Calculated properties

## SiGe (Fmmm, orthorhombic), at a pressure of 1 GPa
GFN1-xTB (tight binding) results
remark: without LO-TO splitting
highest-frequency Γ mode without LO–TO splitting: 455 cm⁻¹
observed: Si0.5Ge0.5 (diamond-type random alloy, Fd-3m): highest zone-centre phonon = 490 cm⁻¹ (film, 300 K, Raman scattering)

## Sr4SnGeO8 (C2/m, monoclinic)
rigid-ion Morse (force field) results
remark: without LO-TO splitting
highest-frequency Γ mode without LO–TO splitting: 878 cm⁻¹

## lanthanum scandium oxide (P-6m2, hexagonal)
PET-OMat-S+D3(BJ) (machine-learned potential) results
remark: without LO-TO splitting
highest-frequency Γ mode without LO–TO splitting: 655 cm⁻¹

## cesium rubidium copper antimonide (Cs3Rb2CuSb2) (R-3m, rhombohedral)
DFT (PBEsol) results
remark: without LO-TO splitting
highest-frequency Γ mode without LO–TO splitting: 235 cm⁻¹

## Rh-Cu-Ga compound RhCuGa2 (I-4m2, tetragonal)
PET-OMat-S (machine-learned potential) results
remark: without LO-TO splitting
highest-frequency Γ mode without LO–TO splitting: 201 cm⁻¹

## Ga2AlBP4 (R3m, rhombohedral)
PET-OMAD-S (machine-learned potential) results
remark: without LO-TO splitting
highest-frequency Γ mode without LO–TO splitting: 711 cm⁻¹

## NaCl2 (I4/mmm)
MACE-MPA-0 (machine-learned potential) results
remark: without LO-TO splitting
highest-frequency Γ mode without LO–TO splitting: 476 cm⁻¹

## barium lanthanum zirconium oxide (Ba2LaZrO6) (C2/m, monoclinic), at a pressure of 12 GPa
r2SCAN meta-GGA results
remark: without LO-TO splitting
highest-frequency Γ mode without LO–TO splitting: 750 cm⁻¹

## W-Rh-Al compound WRhAl (P3112, trigonal)
DFT (PBEsol) results
remark: without LO-TO splitting
highest-frequency Γ mode without LO–TO splitting: 355 cm⁻¹

## Zr2WTi3 (R-3m)
DFT (PBEsol) results
remark: without LO-TO splitting
highest-frequency Γ mode without LO–TO splitting: 286 cm⁻¹

## SiBr2Cl (C2/m, monoclinic), at a pressure of 1.5 GPa
rVV10 results
remark: without LO-TO splitting
highest-frequency Γ mode without LO–TO splitting: 568 cm⁻¹

## Cs2CdCl2Br2 (I4/mmm)
HSE06 hybrid DFT results
remark: without LO-TO splitting
highest-frequency Γ mode without LO–TO splitting: 189 cm⁻¹

## SrCu2Sn2 (C2/m), +2% uniaxial strain along [001], other dimensions held
PET-MAD-S 1.6 (machine-learned potential) results
remark: without LO-TO splitting
highest-frequency Γ mode without LO–TO splitting: 195 cm⁻¹

## cesium copper carbide (CsCuC2) (P4/mmm, tetragonal)
DFT-LDA results
remark: without LO-TO splitting
highest-frequency Γ mode without LO–TO splitting: 1999 cm⁻¹
observed: CsCuC2 (P42/mmc): highest zone-centre phonon = 1945 cm⁻¹ (powder, Raman)

## Hf2InN (R3m)
HSE06 hybrid DFT results
remark: without LO-TO splitting
highest-frequency Γ mode without LO–TO splitting: 528 cm⁻¹

## silver tin antimonide (AgSnSb) (F-43m, cubic), ε_[001] = +1.5%, uniaxial
vdW-DF2 results
remark: without LO-TO splitting
highest-frequency Γ mode without LO–TO splitting: 83 cm⁻¹